DFT results

rhombohedral CrSn (space group R3) by DFT (r2SCAN) => average volume per atom 19.7 Å³ per atom
monoclinic CaS3O9 (space group C2) by hybrid DFT (HSE06) => average volume per atom 16.6 Å³ per atom
SrZr2O5 (space group Cmme) by DFT (r2SCAN) => average volume per atom 13.9 Å³ per atom
tetragonal LiTi9Co2C9 (space group P4/mmm) by DFT (r2SCAN) => average volume per atom 10.5 Å³ per atom
triclinic FeSb3O6 (space group P-1) by r²SCAN+U+rVV10 => average volume per atom 16.4 Å³ per atom
orthorhombic La2Be2GeSi (space group Imm2) by DFT (r2SCAN) => average volume per atom 20.6 Å³ per atom
Co2Al2S5 (space group R3m) by r²SCAN+rVV10 => average volume per atom 17.5 Å³ per atom
Y2PtSe4 (space group P21/c) by r²SCAN+rVV10 => average volume per atom 22.7 Å³ per atom
hexagonal Ge3MoN3 (space group P-62m) by DFT (r2SCAN) => average volume per atom 14.3 Å³ per atom
Pd3InAs3 (space group Cmc21) by r²SCAN+rVV10 => average volume per atom 18.3 Å³ per atom
tetragonal Sr3YScAs4 (space group P4/nmm) by DFT (r2SCAN) => average volume per atom 28.0 Å³ per atom
tetragonal MoCo3Ni3 (space group P4mm) by DFT (r2SCAN) => average volume per atom 11.3 Å³ per atom
trigonal Ti2BC (space group P-3m1) by DFT (r2SCAN) => average volume per atom 10.7 Å³ per atom
monoclinic CuIrO2 (space group Cm) by DFT (r2SCAN) => average volume per atom 11.0 Å³ per atom
tetragonal MnHfF8 (space group P42/mmc) by DFT (r2SCAN) => average volume per atom 15.8 Å³ per atom
Ag2ZnRuO4 (space group P-1) by DFT (r2SCAN) => average volume per atom 12.5 Å³ per atom
SnGeSi2 (space group P-3) by DFT (r2SCAN) => average volume per atom 24.2 Å³ per atom
orthorhombic Ta2NbC3 (space group Immm) by DFT (r2SCAN) => average volume per atom 11.2 Å³ per atom
tetragonal Ni6GaAl (space group P4/mmm) by DFT (r2SCAN) => average volume per atom 11.0 Å³ per atom
SrAlO2F (space group P63/mmc) by DFT (r2SCAN) => average volume per atom 11.4 Å³ per atom
NiS (space group Pmma) by r²SCAN+rVV10 => average volume per atom 16.8 Å³ per atom; vs measured: NiS (R3m): volume 14.02 Å³/atom (diffraction)
orthorhombic LaSbO3 (space group Pnma) by hybrid DFT (HSE06) => average volume per atom 15.6 Å³ per atom
monoclinic Fe3SnO5F3 (space group Pm) by r²SCAN+U => average volume per atom 11.3 Å³ per atom
rhombohedral Y2Co3Ni (space group R-3m) by DFT (r2SCAN) => average volume per atom 15.5 Å³ per atom